{"compound": "tetragonal UGeO4", "space_group": "I41/amd", "method": "DFT-HSE06", "remark": "doubtful", "calculated band gap [eV]": 2.66}
{"compound": "orthorhombic Ag2Al", "space_group": "Pmmn", "system": "-1.5% biaxial (001) strain at constant perpendicular cell length", "method": "DFT-HSE06", "calculated band gap [eV]": 0.00}
{"compound": "tetragonal TiAuAg", "space_group": "I4mm", "system": "lattice parameters set to ScAuAg values", "method": "DFT-HSE06", "calculated band gap [eV]": 0.00}
{"compound": "MgSc3Se", "space_group": "Cmcm", "method": "TM", "calculated band gap [eV]": 0.00}
{"compound": "tetragonal Fe4CoGa5", "space_group": "P4/mmm", "system": "+2% biaxial (001) strain at constant perpendicular cell length", "method": "DFT-PBEsol", "calculated band gap [eV]": 0.00}
{"compound": "monoclinic TiAu4", "space_group": "C2/m", "method": "DFT-HSE06", "calculated band gap [eV]": 0.00}
{"compound": "orthorhombic Au3AgBi2In2", "space_group": "Fmmm", "method": "DFT-HSE06", "calculated band gap [eV]": 0.00}
{"compound": "NaCl-type lutetium bismuthide", "method": "DFT-HSE06", "calculated band gap [eV]": 0.00, "lab value": "band gap = 0 eV (metallic, no gap)"}
{"compound": "trigonal BaPbAu2As2", "space_group": "P-3m1", "method": "MVS", "calculated band gap [eV]": 0.00}
{"compound": "orthorhombic Mg2TiO4 (magnesium orthotitanate)", "space_group": "Imma", "system": "lattice parameters set to Mg2SiO4 values", "method": "GW (G0W0 from PBEsol)", "calculated band gap [eV]": 6.67}
{"compound": "rhombohedral La2GeCl2", "space_group": "R-3m", "system": "biaxially strained by +2.4% in the (0001) plane", "method": "PBEsol+D3(BJ)", "calculated band gap [eV]": 0.49}
{"compound": "hexagonal diplatinum silicide", "method": "DFT-HSE06", "calculated band gap [eV]": 0.00}
{"compound": "tetragonal Ti2WC2", "space_group": "P4/mbm", "method": "rev-vdW-DF2", "calculated band gap [eV]": 0.00}
{"compound": "monoclinic C2As2F12N2Te4", "space_group": "P21/c", "system": "pressurized to 8 GPa", "method": "HSE06+D3(BJ)", "remark": "doubtful: the cell isn't fully relaxed", "calculated band gap [eV]": 1.80}
{"compound": "hexagonal Hf3Zr3NiSb2", "space_group": "P-62m", "method": "DFT-HSE06", "calculated band gap [eV]": 0.00}
{"compound": "orthorhombic Ti2NbCo8Al", "space_group": "Fmmm", "system": "+2% biaxial (001) strain at constant perpendicular cell length", "method": "DFT-r2SCAN", "calculated band gap [eV]": 0.00}